First-principles data

Calculations on Ga3CuK2Se6 in C2/c with r2SCAN-L yield a lattice constant a of 11.079 Å, a lattice constant b of 11.111 Å, a lattice constant c of 20.754 Å and a cell angle β of 97.62 degrees.

Calculations on Li2Pt3B in P4332 with LAK yield a lattice constant a of 6.867 Å. Measurements on it find a = 6.755 Å.

With revTPSS, we obtain for RhCeAs in Pnma a lattice constant a of 7.073 Å, a lattice constant b of 4.343 Å and a lattice constant c of 7.423 Å. In the lab, RhCeAs (Pnma) shows a = 7.535, b = 4.308, c = 7.365 Å (on the paper's own axes).

Calculations on Ni4B3 in Pnma with rVV10 yield a lattice constant a of 12.025 Å, a lattice constant b of 3.005 Å and a lattice constant c of 6.616 Å. Experiment gives it a = 11.954, b = 2.982, c = 6.568 Å (diffraction, on the paper's own axes).

Calculations on Ba3Ho2P4S16 in Pbcn with r2SCAN+D3 yield a lattice constant a of 19.075 Å, a lattice constant b of 10.231 Å and a lattice constant c of 12.572 Å. When it is measured, a = 19.088, b = 10.248, c = 12.565 Å (293 K, diffraction, on the paper's own axes).

Calculations on bertrandite Be4Si2O9H2 with vdW-DF-cx yield a lattice constant a of 8.717 Å, a lattice constant b of 15.160 Å and a lattice constant c of 4.576 Å. In the lab, it shows a = 8.713, b = 15.268, c = 4.568 Å (diffraction, on the paper's own axes).

With revPBE, we obtain for eta-Ni3Ti in P63/mmc a lattice constant a of 5.140 Å and a lattice constant c of 8.384 Å. When Ni3Ti (P63/mmc) is measured, a = 5.09, c = 8.29 Å (DO24).

Calculations on NiLa3 in Pnma with vdW-DF2 yield a lattice constant a of 7.418 Å, a lattice constant b of 10.613 Å and a lattice constant c of 6.821 Å.

With DFT-PBEsol, we obtain for Bi12GeO20 in I23 a lattice constant a of 10.119 Å. As measured, Bi12GeO20 (I23) has a = 10.143 Å (cubic, single crystal).

With r2SCAN+D3, we obtain for C15 Al2Ca in Fd-3m a lattice constant a of 7.932 Å. In the lab, it shows a = 8.02 Å (C15 Laves).

Calculations on wulfenite (MoPbO4) with revTPSS yield a lattice constant a of 5.463 Å and a lattice constant c of 12.062 Å. As measured, MoPbO4 (I41/a) has a = 5.435, c = 12.11 Å (wulfenite).

Calculations on CsCl-type LaAg in Pm-3m with PBE+D3 yield a lattice constant a of 3.767 Å. Experiment gives it a = 3.815 Å (295 K).